{"compound": "orthorhombic Co1 Ni1 Ru1 Si6", "space_group": "Imm2", "method": "RPBE", "DOS near E_F (about ±0.2 eV) [states/eV per atom]": 0.411}
{"compound": "rhombohedral As1 Hg2 I1", "space_group": "R-3m", "method": "PBEsol", "ρ_calc [g/cm3]": 9.446, "average nearest-neighbor distance ⟨d_NN⟩ [Å]": 2.890, "unit-cell edge length a [Å]": 4.133, "cell parameter along the c axis [Å]": 21.50, "average distance from the Hg site to its 3 nearest neighbors [Å]": 2.782}
{"compound": "orthorhombic Co4 Hf1 Si4 Ti1", "space_group": "Cmmm", "method": "PBEsol", "remark": "doubtful: it includes the strain energy of another functional's geometry", "formation enthalpy [eV per atom]": -0.74}
{"compound": "trigonal Cd3 S1 Se1 Te1", "space_group": "P3m1", "method": "PET-OMat-S (machine-learned potential)", "formation enthalpy [eV per atom]": -0.55}
{"compound": "tetragonal As3 Cd2 Na5", "space_group": "I4/mmm", "method": "r²SCAN", "ρ_calc [g/cm3]": 4.014, "average nearest-neighbor distance ⟨d_NN⟩ [Å]": 2.917, "unit-cell edge length a [Å]": 4.677, "cell parameter along the c axis [Å]": 21.35, "average distance from the Na site to the atoms in its nearest-neighbour shell [Å]": 3.157}
{"compound": "3R-MoS2", "space_group": "R3m", "system": "-1% biaxial strain in the (0001) plane", "method": "PET-MAD-S 1.6+D3(BJ) (machine-learned potential)", "E_strained − E_unstrained [meV/atom]": 3.486, "⟨σ_∥⟩ (tension positive) [GPa]": -3.177}
{"compound": "B11 TiCu", "method": "PBEsol", "unit-cell edge length a [Å]": 3.075, "cell parameter along the c axis [Å]": 5.825, "ρ_calc [g/cm3]": 6.717, "average nearest-neighbor distance ⟨d_NN⟩ [Å]": 2.562, "expt.": "a = 3.108, c = 5.887 Å (γ, tetragonal); TiCu (amorphous): density = 6.25 g/cm³"}
{"compound": "monoclinic Hf1 N4 Si2", "space_group": "P21/m", "method": "r²SCAN", "ρ_calc [g/cm3]": 5.647, "average nearest-neighbor distance ⟨d_NN⟩ [Å]": 1.775, "unit-cell edge length a [Å]": 7.847, "b-axis length [Å]": 3.051, "cell parameter along the c axis [Å]": 7.900, "lattice parameter β (conventional cell) [deg]": 115.3}
{"compound": "BaSrPb2O6", "space_group": "Cmmm", "method": "PBE", "mean atomic volume [Å3/atom]": 15.9}
{"compound": "tetragonal Cl5 Cs3 Zn1", "space_group": "I4/mcm", "method": "PBE", "calculated electronic band gap [eV]": 4.52}
{"compound": "trigonal ordered PtSe1.25Te0.75", "space_group": "P3m1", "method": "PBE+D3(BJ)", "unit-cell edge length a [Å]": 3.886, "cell parameter along the c axis [Å]": 19.57, "ρ_calc [g/cm3]": 10.11, "average nearest-neighbor distance ⟨d_NN⟩ [Å]": 2.594, "minimum first-shell distance around Te [Å]": 2.638, "longest Te–X distance (X = first-shell neighbor) [Å]": 2.672}
{"compound": "PtSn", "space_group": "Pm-3m", "method": "r²SCAN", "DOS near E_F (about ±0.2 eV) [states/eV per atom]": 0.503, "Fermi velocity averaged over the Fermi surface [10⁵ m/s]": 7.510, "c11 [GPa]": 146.2, "c12 [GPa]": 135.5, "c44 [GPa]": -8.20}
{"compound": "tetragonal Hf2 O9 Pb3 Zr1", "space_group": "P4mm", "method": "rev-vdW-DF2", "formation enthalpy [eV per atom]": -2.75}
{"compound": "monoclinic ordered TiSi0.5Ge0.5", "space_group": "C2/m", "system": "under biaxial strain of -1.2% in the (001) plane", "method": "PBE", "mean atomic volume [Å3/atom]": 15.2}
{"compound": "tetragonal Cd1 Pb1 Se2", "space_group": "P4/mmm", "method": "PET-OMat-S (machine-learned potential)", "formation enthalpy [eV per atom]": -0.48}
{"compound": "luzonite Ga3AlAs4", "space_group": "P-43m", "system": "-1.2% biaxial strain in the (001) plane", "method": "GFN1-xTB (tight binding)", "E_strained − E_unstrained [meV/atom]": 1.766, "⟨σ_∥⟩ (tension positive) [GPa]": -1.049}
{"compound": "2H-tungsten disulfide", "space_group": "P63/mmc", "method": "LDA", "remark": "without LO-TO splitting", "highest phonon wavenumber at q = 0 (without LO–TO splitting) [cm^-1]": 442, "expt.": "highest zone-centre phonon = 438 cm⁻¹ (at 300 K, by infrared reflectance, on a pressed pellet)"}
{"compound": "hcp niobium", "space_group": "P63/mmc", "method": "revTPSS", "calculated electronic band gap [eV]": 0.00, "expt.": "Nb (Im-3m): band gap = 0 eV (a metal, no gap)"}
{"compound": "MnFeCo6", "space_group": "Fm-3m", "method": "PET-OMat-S (machine-learned potential)", "bulk modulus B [GPa]": 106}
{"compound": "orthorhombic Cd1 Pb3 S4", "space_group": "Pmmm", "method": "SevenNet-0 (machine-learned potential)", "formation enthalpy [eV per atom]": -0.52}
{"compound": "cubic copper(II) chloride", "space_group": "Fm-3m", "method": "PBE+D3(BJ)", "formation enthalpy [eV per atom]": -0.12, "expt.": "CuCl2 (C2/m): formation enthalpy = -220.1 kJ/mol (298 K)"}
{"compound": "tetragonal C1 Si7", "space_group": "P-4m2", "method": "PBE", "mean atomic volume [Å3/atom]": 17.6}
{"compound": "monoclinic Ge1 O8 Ti3", "space_group": "Cm", "method": "PBE", "calculated E_g (direct) [eV]": 2.989}
{"compound": "tetragonal Ni1 Pd2 Zn1", "space_group": "P4/mmm", "method": "AM05", "DOS near E_F (about ±0.2 eV) [states/eV per atom]": 0.803, "Fermi velocity averaged over the Fermi surface [10⁵ m/s]": 2.745, "DOS spin polarization near E_F [%]": -20.57}
{"compound": "rhombohedral Bi1 Cs1 F4", "space_group": "R-3m", "method": "mBJ", "electron band mass [m_e]": 1.28}
{"compound": "tetragonal ordered Ga0.5Sc0.5N", "space_group": "P4/mmm", "method": "PET-MAD-S 1.6 (machine-learned potential)", "lowest Γ-point phonon frequency excluding acoustic modes (imaginary reported as negative) [cm^-1]": 110.0}
{"compound": "rock-salt NaF", "space_group": "Fm-3m", "system": "at 8 GPa", "method": "MACE-MPA-0 (machine-learned potential)", "mean atomic volume [Å3/atom]": 11.3, "expt.": "NaF (Fm-3m) at ambient pressure: volume = 12.44 Å³/atom (303 K, diffraction)"}
{"compound": "Ti3Co3GeSi2", "space_group": "P-6", "method": "rVV10", "mean atomic volume [Å3/atom]": 13.4}
{"compound": "triclinic H8 Li2 Ti1 Zn1", "space_group": "P-1", "method": "PET-OMat-S (machine-learned potential)", "remark": "doubtful: it relaxed to a cell whose proportions differ from the given one's by over 8%", "formation enthalpy [eV per atom]": -0.18}
{"compound": "trigonal Cd5 Mg1 S3 Se3", "space_group": "P3m1", "method": "r²SCAN", "lowest Γ-point phonon frequency excluding acoustic modes (imaginary reported as negative) [cm^-1]": 23.25}
{"compound": "SrRu2NbO6", "space_group": "Fm-3m", "method": "PBEsol", "ρ_calc [g/cm3]": 6.940, "average nearest-neighbor distance ⟨d_NN⟩ [Å]": 2.087, "unit-cell edge length a [Å]": 7.709, "average distance from the Nb site to its 12 nearest neighbors [Å]": 2.726}
{"compound": "MoReS4", "system": "sheet, +1.5% biaxial strain in its plane", "method": "MS2", "DOS near E_F (about ±0.2 eV) [states/eV per atom]": 0.700}